At the r2SCAN meta-GGA level, In2Y6N [Fm-3m] (remark: the magnetic order is undecided) shows a net spin moment of 0.07 Bohr magnetons per atom.
At the r²SCANh level, MoBa15P48 [P1] shows a volume of 25.1 Å^3/atom.
At the r²SCAN, at 300 K with vibrations level, Sc5Pd2Ga5 [Immm] shows a r2SCAN volume at 300 K including vibrational effects of 18.58 Å^3/atom.
At the r²SCAN, without spin-orbit coupling, over all directions level, wurtzite-kesterite ZnCu2SiS4 shows a CBM effective mass of 0.25 m_e.
At the r²SCAN+rVV10 level, a (211) slab of fcc Ag shows a work function Φ of 4.27 eV. As measured, Ag (Fm-3m) has a work function of 4.26 eV (flagged relatively uncertain, photoemission).
According to r²SCAN+rVV10, a (011) slab of InSc3O2 [Pmmn] has a work function Φ of 3.72 eV.
According to r2SCAN meta-GGA, Ga2NiY [Cmcm] has a net spin moment of 0.00 Bohr magnetons per atom.
At the r2SCAN meta-GGA level, a (111) slab of Ga4Co5Fe [P4/mmm] shows a surface formation energy of 1.90 J m-2.
According to HSE06, on the structure from r²SCAN+U, Sc2MnO4 [Fd-3m] has a high-frequency dielectric constant of 3.83.
At the r2SCAN meta-GGA level, a (0001) slab of Zn15Mg2Sr2 [R-3m] (remark: on the SrZn3 side of (0001), next to Mg, Sr and Zn) shows a kinetic barrier to dissociation of surface-bound N2 with the r2SCAN meta-GGA of 1.78 eV, a dissociative adsorption barrier of gas-phase N2 (r2SCAN) of 1.58 eV, a dissociative chemisorption energy of N2 with fragments on neighbouring sites at the r²SCAN level of -0.16 eV and a N2 dissociation TS energy (r2SCAN) of 1.584 eV.
At the r2SCAN meta-GGA level, HfGe15Te8Se8 [P1] shows a ρ of 5.60 g/cm3, a decomposition energy (negative if stable) of 134 meV per atom and a cohesive energy E_c of 3.35 eV atom⁻¹.
At the the study of adsorption in HSE06+D4 (starting from r²SCAN's structures) level, the (20-1) surface of Cu2ZrSe3 [C2/m] (remark: at this coverage) shows a ΔE_ads(OH) at the HSE06-D4 level of 0.26 eV, a ΔE_ads(SH) at the HSE06-D4 level of 0.45 eV and an adsorption energy of OH relative to that of SH at the HSE06-D4 level of -0.18 eV.
At the HSEsol level, Sr8Ca15TiSb16 [Cm] shows a largest atomic magnetic moment of 1.61 Bohr magnetons and a net magnetization of 0.02 T.
According to the study of doping limits (r²SCAN, against HSE06's band edges), InBa3As3 [Pnma] has an n-type Fermi-level pinning position below the conduction band edge of -0.36 eV, a p-type Fermi-level pinning energy above the valence-band maximum of 0.04 eV and a min(n-type doping limit below CBM, p-type doping limit above VBM) of -0.36 eV.
At the r²SCAN0 level, Sr7CaZr8B16O48 [R-3] shows a calculated E_g of 7.70 eV.
At the r2SCAN meta-GGA level, interstitial O in SrGd2O4 [Pnma] shows an interstitial oxygen binding energy of -0.41 eV, a lattice volume expansion due to a single oxygen interstitial of 12.0 Å³ and a change in total magnetization of the cell upon insertion of one O atom of 0.00 Bohr magnetons.
At the HSE06 hybrid DFT level, Hg3Tl2Te4 [C2/c] shows a calculated minimum direct energy gap of 1.31 eV. Experiment gives it an optical gap of 0.9 eV (at an unstated temperature).
At the r²SCAN+rVV10 level, a (001) slab of Hg2I3Br [Cm] shows a surface formation energy of 0.11 J m-2.
According to a search for surface states (r²SCAN), Cu2ZnSnSe2S2 [Fmm2] (remark: a learned potential puts a cut that couldn't be used 0.10 J/m² lower) has a calculated combined extension of occupied and unoccupied surface states into the gap of 0.14 eV.
According to r2SCAN meta-GGA, a (031) slab of InRu5U2 [Pbam] has a surface formation energy of 1.62 J m-2.
According to a hydrogen-like model (on r²SCAN's band mass), a K interstitial in 3R-AlCuO2 (remark: a hydrogen-like estimate) has a defect donor level below the conduction band edge of 0.12 eV and an ionisation energy of the defect's deepest level with respect to the closer band edge of 0.12 eV.
At the r²SCAN+rVV10 level, ZnK2O2 [Ibam] shows a volume of 16.4 Å^3/atom.
According to r2SCAN meta-GGA, the (111) surface of ScPdPt6 [P4/mmm] has a surface formation energy of 1.89 J m-2.
At the r2SCAN meta-GGA level, Rh2Ru [I4/mmm] shows a bulk modulus B_0 of 297 GPa.